DFT results

PBEsol gives GaTaV (Imma, no. 74) a mean atomic volume of 14.8 Å^3/atom.
PBEsol gives MgCd5Te6 (P3m1) a mean atomic volume of 34.1 Å^3/atom.
PBEsol gives Cd₂MgO₆W (R3, no. 146) a mean atomic volume of 11.6 Å^3/atom.
PBEsol predicts that AlGaIn₂P₄ (Cm, no. 8) (ε_biax = -2.4% in the (100) plane) has a mean atomic volume of 22.0 Å^3/atom.
r2SCAN+D3(BJ) gives As₃Ga₃InSb (Amm2, no. 38) (2 GPa) a mean atomic volume of 24.5 Å^3/atom.
r2SCAN+SOC gives rock-salt SSc a mean atomic volume of 17.7 Å^3/atom. As measured, it has a volume of 17.23 Å³/atom (diffraction).
r2SCAN+D3(BJ) gives C₂KS₂ (I4/mmm, no. 139) a mean atomic volume of 23.6 Å^3/atom.
PET-OMAD-S (machine-learned potential) predicts that Nb₂Pd (P4/nmm, no. 129) has a mean atomic volume of 16.6 Å^3/atom.
optPBE-vdW predicts that CGe₂Si (Pmm2, no. 25) (remark: doubtful: the k-mesh, or the interpolation on it, may be too coarse) has a mean atomic volume of 16.6 Å^3/atom.
HSE06 predicts that AsBaO₆SrY (F-43m, no. 216) has a mean atomic volume of 13.3 Å^3/atom.
PET-OMAD-S (machine-learned potential) gives AuBTi (Cmcm, no. 63) a mean atomic volume of 12.3 Å^3/atom.
MS-PBEl predicts that MoTa₅ (P-3m1, no. 164) has a mean atomic volume of 17.3 Å^3/atom.
HSE06 gives In₅P₄Sb (R3m, no. 160) a mean atomic volume of 27.4 Å^3/atom.
PET-OMat-S+D3(BJ) (machine-learned potential) gives AgZn2GaSe4 (I-42m) a mean atomic volume of 23.7 Å^3/atom.
mBEEF predicts that Cu₆NbTi₂ (P6/mmm, no. 191) has a mean atomic volume of 13.1 Å^3/atom.
r2SCAN predicts that CoCsS₂ (Immm, no. 71) (-3.6% axial strain in the [001] direction) has a mean atomic volume of 28.7 Å^3/atom.